When MgO6Si2Zn (R3) is calculated with PBEsol (remark: doubtful), the reciprocal of the direction-averaged inverse hole effective mass is 2.393 m₀.

When a (001) slab of SiTi (thickness ≈ 10 Å, Al substituted for the outermost Si) is calculated with PBEsol, the WF is 4.3 eV.

When spinel In2O4Zn (Fd-3m) is calculated with r2SCAN+D4, the calculated E_g is 2.0 eV.

We ran PBE+D3(BJ) on BiCu(10-10) surface (P63/mmc) (thickness t = 11.3 Å) and found that its density of states within about 0.2 eV of the Fermi energy is 0.305 states/eV per atom.

We ran PBEsol on Al3Ru2(001) surface (I4/mmm) (thickness t = 14.3 Å) and found that its calculated E_g is 0.0 eV.

When TeZn (cubic, F-43m) is measured, the electron affinity is 3.5 eV. We ran PBEsol on TeZn(110) surface (thickness t = 19.3 Å) and found that its electron affinity χ is 3.6 eV.

We ran r²SCAN on Ga2MgSc2(100) surface (P4/mbm) (thickness t = 14.5 Å) and found that its WF is 3.6 eV.

When a neutral missing chlorine atom (VCl) in Cl2NbS2 (C2/m) (30-atom simulation cell, with respect to the elemental phases) is calculated with PBE+D3(BJ), the defect formation energy is 3.1 eV.

We ran PBE on P substituting for Se in RbCa2AsSe (I-4m2) (1 in 5) and found that its calculated largest gap near E_F is 0.241 eV and its calculated energy gap between occupied and unoccupied states is 0.000 eV.

When cubic perovskite BaO3Pb is calculated with PBEsol (remark: doubtful), the density of states within about 0.4 eV of the Fermi energy is 0.111 states/eV per atom.

We ran PBEsol on a neutral missing oxygen atom (VO) (site 1 of 2) in Li2NbO6Ta (R3) (40-atom simulation cell, with respect to the elemental phases) and found that its defect formation energy is 6.3 eV.

We ran r²SCAN on As2LaNi2(101) surface (I4/mmm) (thickness t = 3.8 Å) and found that its WF is 4.5 eV.

When an atomically thin sheet of Ba3Bi4CaF4S8 is calculated with r²SCAN (remark: doubtful), the electron affinity χ is 4.3 eV.

When Ga4P3Sb (P-43m) is calculated with LDA, the formation energy from the elements is -0.3 eV/atom.

We ran PBE on CLi2N2 (I4/mmm) and found that its calculated E_g is 3.8 eV.

Measurements on Co (β (HCP), P63/mmc) find a mean surface energy of 2.1 J/m². When α-Co(0001) surface (P63/mmc) (thickness t = 9.9 Å) is calculated with EAM (force field), the E_surf is 2.0 J/m2.

When a neutral missing molybdenum atom (VMo) in MoNbS2Se2 (P-6m2) (24-atom simulation cell, with respect to the elemental phases) is calculated with MACE-MPA-0 (machine-learned potential) (remark: doubtful: it includes the strain energy of another functional's geometry), the defect formation energy is 4.0 eV.

When AgCoIr(100) surface (Imm2) (thickness t = 5.4 Å) is calculated with PBE, the WF is 4.0 eV.

When O8TiV2W (Pm) is calculated with PET-OMat-S (machine-learned potential), the cell volume per atom is 11 Å^3/atom.

We ran rVV10 on SSeTi2(100) surface (Imm2) (thickness t = 6.6 Å) (remark: doubtful: it includes the strain energy of another functional's geometry) and found that its E_surf is 1.5 J/m2.

We ran PBE on a neutral missing oxygen atom (VO) in N2OTi2 (Cmc21) (30-atom simulation cell, with respect to the elemental phases) and found that its defect formation energy is 6.0 eV.

Experimentally, NdAu2Si2 (I4/mmm) has a volume of 18.63 Å³/atom (diffraction). When NdAu2Si2 (I4/mmm) is calculated with PBEsol (remark: not the ground state), the cell volume per atom is 19 Å^3/atom.

When an atomically thin sheet of PtSSe3Sn (Pm) (2-layer-thick film) is calculated with HSE06 (remark: doubtful), the electron affinity χ is 4.4 eV.

When Si4TiZr (Amm2) is calculated with r²SCAN, the density of states within about 0.2 eV of the Fermi energy is 0.209 states/eV per atom.

When Ge2Si5Sn (Cm) is calculated with PBEsol, the cell volume per atom is 22 Å^3/atom.

In experiments on GaSe (phase not stated), the electron affinity is 3.35 eV. We ran HSE06@PBE on a sheet of γ-GaSe (R3m) (3 layers) and found that its electron affinity χ is 3.7 eV.

When the (0001) surface of β-Si3N4 (P63/m) (7.3 Å film) is calculated with r²SCAN, the ionization potential is 6.0 eV.

When an iron-on-germanium substitution (FeGe) in As4GeSiZn2 (I-4) (1/4 substitution) is calculated with PBEsol, the cell spin magnetic moment is 3.925 μB and the largest local spin magnetic moment μ_spin is 3.033 μB.

We ran PBE on a niobium-on-hafnium substitution (NbHf) in t-HfO2 (1/8 substitution) and found that its cell spin magnetic moment is 0.999 μB and its largest local spin magnetic moment μ_spin is 0.747 μB.

When O8Sn3Ti (R-3) is calculated with LAK (remark: doubtful: it includes the strain energy of another functional's geometry), the alloy formation enthalpy from the Pa-3 parent compounds SnO2 and TiO2 is 5.571 meV per atom.

We ran LDA on Na4MgTe2Cl2 (I4/mmm) and found that its elastic Debye temperature θ_D is 261.7 K.

When a sheet of VPt3Se8 (P-3m1) (1 layer) is calculated with LDA, the calculated E_g is 0.0 eV.